{"compound": "YCu5", "space_group": "F-43m", "experiment": "YCu5 (P6/mmm): volume = 14.81 Å³/atom (diffraction)", "method": "r2SCAN", "volume [Å³ per atom]": 14.2}
{"compound": "AlAgY", "space_group": "P-6m2, no. 187", "method": "optB86b-vdW", "formation energy [eV per atom]": -0.46}
{"compound": "AlBAs2", "space_group": "P-4m2, no. 115", "system": "(100) biaxial strain, ε = -1%", "method": "PET-OMAD-S (machine-learned potential)", "energy relative to the unstrained cell [meV/atom]": 2.234, "mean in-plane stress, positive in tension [GPa]": -2.032}
{"compound": "AlAgCl4", "space_group": "I-4, no. 82", "method": "SG4", "bulk modulus [GPa]": 3}
{"compound": "Pt2P3N", "space_group": "P21", "method": "rSCAN", "remark": "doubtful: it includes the strain energy of another functional's geometry", "formation energy [eV per atom]": -0.44}
{"compound": "GaCuMg4", "space_group": "I422, no. 97", "system": "(100) biaxial strain, ε = -1.5%", "method": "HSE06", "calculated band gap [eV]": 0.00}
{"compound": "ZnCd4Se5", "space_group": "R-3m, no. 166", "method": "PBEsol", "volume [Å³ per atom]": 21.5}
{"compound": "Au2RaBr6", "space_group": "Immm, no. 71", "method": "r2SCAN", "volume [Å³ per atom]": 33.1}
{"compound": "MgCaTe2", "space_group": "P4/mmm, no. 123", "method": "PBEsol", "transverse speed of sound in a polycrystal [km/s]": 2.428, "elastic Debye temperature [K]": 261.8}
{"compound": "PtNiCl6", "space_group": "R-3, no. 148", "method": "PBEsol", "volume [Å³ per atom]": 19.7}
{"compound": "Ca6SiGeO2", "space_group": "Imm2, no. 44", "method": "r2SCAN", "formation energy [eV per atom]": -1.69}
{"compound": "MoNiAl2", "space_group": "P4/mmm", "method": "r2SCAN", "density of states within about 0.2 eV of the Fermi level [states/eV per atom]": 0.405, "mean Fermi velocity [10⁵ m/s]": 3.151}
{"compound": "Bi2S2Se", "space_group": "R-3m, no. 166", "system": "+1.6% axial strain along [1-100] at fixed cross-section", "method": "rMGGAC", "calculated smallest direct gap [eV]": 1.442}
{"compound": "Cd2HgTe3", "space_group": "Pmn21, no. 31", "system": "in the unit cell of PbCd2Te3", "method": "HSE06", "mean distance to the nearest neighbour [Å]": 2.794, "mean distance from the Hg site to its 4 nearest neighbours [Å]": 3.055}
{"compound": "Ta5Sc", "space_group": "Cmmm, no. 65", "method": "PET-OMAD-S (machine-learned potential)", "remark": "without LO-TO splitting", "highest zone-center phonon frequency [cm⁻¹]": 222}
{"compound": "TiZrGe2O8", "space_group": "Immm, no. 71", "system": "at 5 GPa", "method": "optB88-vdW", "lowest optical phonon at the zone centre (negative if imaginary) [cm⁻¹]": -38.41}
{"compound": "AlGaCu2Se4", "space_group": "I-4, no. 82", "experiment": "CuAl0.5Ga0.5Se2 (alloy, I-42d): electronic permittivity = 5.44 (single crystal, along c, from reflectivity at 3000-4000 cm-1, infrared reflectivity)", "method": "r2SCAN", "remark": "doubtful", "mean electronic relative permittivity": 8.097, "mean lattice thermal conductivity at 300 K [W/(m K)]": 6.952, "lattice thermal conductivity across the c axis at 300 K [W/(m K)]": 6.740, "lattice thermal conductivity along the c axis at 300 K [W/(m K)]": 7.377, "mean lattice thermal conductivity at 300 K with a single isotope of each element [W/(m K)]": 7.010, "long-wavelength refractive index (mean over directions)": 2.845}
{"compound": "Nb2Se5", "space_group": "C2/c, no. 15", "method": "PET-OMat-S (machine-learned potential)", "volume [Å³ per atom]": 24.7}
{"compound": "K2NaIBr2", "space_group": "Immm", "method": "r2SCAN", "hole mass (harmonic mean over directions) [m_e]": 1.287, "highest zone-centre vibration of the computed cell [cm⁻¹]": 134.4, "energy of mixing from K2NaI3 and K2NaBr3 in the Immm structure [meV/atom]": 7.704}
{"compound": "GaCu2Ni3", "space_group": "P2/m, no. 10", "method": "BEEF-vdW", "volume [Å³ per atom]": 11.8}
{"compound": "GeTiN2O", "space_group": "I4mm, no. 107", "method": "r2SCAN", "volume [Å³ per atom]": 13.7}
{"compound": "PtRu", "space_group": "Pmma, no. 51", "system": "in the unit cell of RuRh", "method": "BEEF-vdW", "calculated band gap [eV]": 0.00}
{"compound": "NiV3Ti2", "space_group": "R-3m, no. 166", "method": "TM", "density of states within about 0.2 eV of the Fermi level [states/eV per atom]": 0.942}
{"compound": "Cd2BaO3", "space_group": "Immm, no. 71", "method": "LDA", "lowest optical phonon at the zone centre (negative if imaginary) [cm⁻¹]": -172.9}
{"compound": "AlAuTi", "space_group": "Immm, no. 71", "method": "PET-OMAD-S (machine-learned potential)", "formation energy [eV per atom]": -0.51}
{"compound": "Cu5Ta", "space_group": "Cmmm, no. 65", "method": "r2SCAN", "formation energy [eV per atom]": 0.16}
{"compound": "wurtzite BP", "space_group": "P63mc", "system": "+1.6% uniaxial strain along [11-20]", "experiment": "unstrained BP (zinc blende, F-43m): highest zone-centre phonon = 794 cm⁻¹ (300 K, Raman scattering)", "method": "PET-OMat-S (machine-learned potential)", "remark": "without LO-TO splitting", "highest zone-center phonon frequency [cm⁻¹]": 793}
{"compound": "CaF2-type Ga2Pt", "method": "r2SCAN", "density of states within about 0.2 eV of the Fermi level [states/eV per atom]": 0.355, "mean Fermi velocity [10⁵ m/s]": 11.31, "Drude plasma energy (mean over directions) [eV]": 8.492, "resistivity times mean free path, ρλ (mean over directions) [10⁻¹⁶ Ω m²]": 8.096}
{"compound": "SbAs3O2S4", "space_group": "Cm", "method": "rVV10", "highest zone-centre vibration of the computed cell [cm⁻¹]": 670.6}
{"compound": "Cu2YLaO4", "space_group": "P-3m1, no. 164", "system": "periodic 1/1 multilayer", "method": "PBEsol", "shear modulus (Hill average) [GPa]": 28.13, "Young's modulus (Hill average) [GPa]": 78.17, "highest zone-centre vibration of the computed cell [cm⁻¹]": 722.5, "Poisson's ratio (Hill average)": 0.389}
{"compound": "Ga3Ni2Co", "space_group": "P4/mmm, no. 123", "system": "at 8 GPa", "method": "OFR2", "density of states within about 0.2 eV of the Fermi level [states/eV per atom]": 0.493}
{"compound": "GaNi4Lu", "space_group": "F-43m, no. 216", "method": "PET-OMat-S (machine-learned potential)", "shear modulus (Hill average) [GPa]": 50.99, "Young's modulus (Hill average) [GPa]": 136.8, "elastic constant C11 [GPa]": 196.6, "elastic constant C12 [GPa]": 118.1, "elastic constant C44 [GPa]": 60.77, "Poisson's ratio (Hill average)": 0.342}